{"formula": "trigonal Al5Ni", "sg": "P-3m1", "xc": "EAM (force field)", "cell volume per atom [Å³ per atom]": 15.8}
{"formula": "zinc blende ZnSe", "sg": "F-43m", "case": "+2% equibiaxial strain in (110)", "xc": "TM", "cell volume per atom [Å³ per atom]": 22.8, "measured": "unstrained ZnSe (F-43m): volume = 22.55 Å³/atom (diffraction)"}
{"formula": "orthorhombic InAgNi", "sg": "Imma", "xc": "SevenNet-0 (machine-learned potential)", "cell volume per atom [Å³ per atom]": 18.6}
{"formula": "Rb2Ag2SeTe", "sg": "P-6m2", "case": "-3% biaxial strain in the (10-10) plane", "xc": "PBEsol", "cell volume per atom [Å³ per atom]": 29.9}
{"formula": "tetragonal Bi2Sr4O", "sg": "I4/mmm", "xc": "LDA", "cell volume per atom [Å³ per atom]": 29.5}
{"formula": "trigonal ZrCaP2O8", "sg": "P-3m1", "xc": "r2SCAN", "cell volume per atom [Å³ per atom]": 13.2}
{"formula": "Ta2CoRu5", "sg": "I4/mmm", "xc": "PET-OMat-S (machine-learned potential)", "cell volume per atom [Å³ per atom]": 14.4}
{"formula": "LiCuIn2Te4", "sg": "I-4", "xc": "r2SCAN", "cell volume per atom [Å³ per atom]": 31.7}
{"formula": "tetragonal Nb7Ti", "sg": "P4/mmm", "xc": "r2SCAN+D3(BJ)-ATM", "cell volume per atom [Å³ per atom]": 17.7}
{"formula": "tetragonal PtTa", "sg": "P4/nmm", "case": "-3% equibiaxial strain in (100)", "xc": "HSE06", "cell volume per atom [Å³ per atom]": 16.3}
{"formula": "Ni3Au3Ag2", "sg": "Fmm2", "xc": "r2SCAN", "remark": "doubtful", "cell volume per atom [Å³ per atom]": 15.0}
{"formula": "YNiC2", "sg": "Amm2", "xc": "LDA", "cell volume per atom [Å³ per atom]": 11.5}
{"formula": "monoclinic Ag2CaBaAs2", "sg": "C2/m", "xc": "PET-MAD-S 1.6 (machine-learned potential)", "cell volume per atom [Å³ per atom]": 24.9}
{"formula": "r-boron nitride", "sg": "R3m", "case": "-2% [11-20] uniaxial strain", "xc": "rev-vdW-DF2", "cell volume per atom [Å³ per atom]": 8.8, "measured": "unstrained BN (F-43m): volume = 5.91 Å³/atom (diffraction)"}
{"formula": "orthorhombic AlNb8", "sg": "Fmmm", "xc": "PBEsol", "cell volume per atom [Å³ per atom]": 17.3}
{"formula": "trigonal ordered Si0.5Ge0.5", "sg": "P-3m1", "case": "-0.75% equibiaxial strain in (0001)", "xc": "PBEsol", "cell volume per atom [Å³ per atom]": 21.0}
{"formula": "Co2Al2Si", "sg": "P-3m1", "xc": "vdW-DF3-opt2", "cell volume per atom [Å³ per atom]": 12.8}
{"formula": "B4P3Sb", "sg": "Amm2", "xc": "PBEsol", "cell volume per atom [Å³ per atom]": 13.0}
{"formula": "Ni3Sn", "sg": "I4/mmm", "case": "-3% biaxial strain in the (110) plane", "xc": "HSE06", "cell volume per atom [Å³ per atom]": 12.3, "measured": "unstrained Ni3Sn (Fm-3m): volume = 13.37 Å³/atom (diffraction)"}
{"formula": "Zn5S3SeTe", "sg": "R3m", "case": "+1.5% biaxial strain in the (10-10) plane", "xc": "Stillinger-Weber (force field)", "cell volume per atom [Å³ per atom]": 22.7}
{"formula": "SeP2O6F2", "sg": "P-3", "xc": "r2SCAN+D3(BJ)", "cell volume per atom [Å³ per atom]": 12.9}
{"formula": "tetragonal Mo2CaBaN2", "sg": "P-4m2", "xc": "r2SCAN+SOC", "cell volume per atom [Å³ per atom]": 19.1}
{"formula": "monoclinic V3TaZn6O16", "sg": "Cm", "xc": "HSE06", "cell volume per atom [Å³ per atom]": 11.5}
{"formula": "AlScIn2N4", "sg": "R-3m", "xc": "PET-OMat-S+D3(BJ) (machine-learned potential)", "cell volume per atom [Å³ per atom]": 11.2}
{"formula": "tetragonal dilithium oxide (Li2O)", "sg": "P42/mnm", "case": "-0.75% [100] uniaxial strain", "xc": "PBEsol+D3(BJ)", "cell volume per atom [Å³ per atom]": 9.0, "measured": "unstrained Li2O (Fm-3m): volume = 8.22 Å³/atom (diffraction)"}
{"formula": "tetragonal NiCaGe", "sg": "P4/nmm", "xc": "r2SCAN", "cell volume per atom [Å³ per atom]": 19.1}
{"formula": "tetragonal In2ZnLaAg", "sg": "I4mm", "xc": "r2SCAN", "cell volume per atom [Å³ per atom]": 23.5}
{"formula": "monoclinic ZnCdMgTe2Se", "sg": "C2", "xc": "PBEsol", "cell volume per atom [Å³ per atom]": 29.5}
{"formula": "triclinic ordered Zn0.25Cd0.75Sb2", "sg": "P1", "xc": "r2SCAN", "cell volume per atom [Å³ per atom]": 34.7}
{"formula": "monoclinic Al2In2N3As", "sg": "Cm", "xc": "r2SCAN", "cell volume per atom [Å³ per atom]": 15.5}
{"formula": "tetragonal MnCuCaGe2", "sg": "I-4m2", "xc": "r2SCAN", "cell volume per atom [Å³ per atom]": 18.2}
{"formula": "orthorhombic GaAl2In2Sb4As", "sg": "Imm2", "xc": "r2SCAN", "cell volume per atom [Å³ per atom]": 30.2}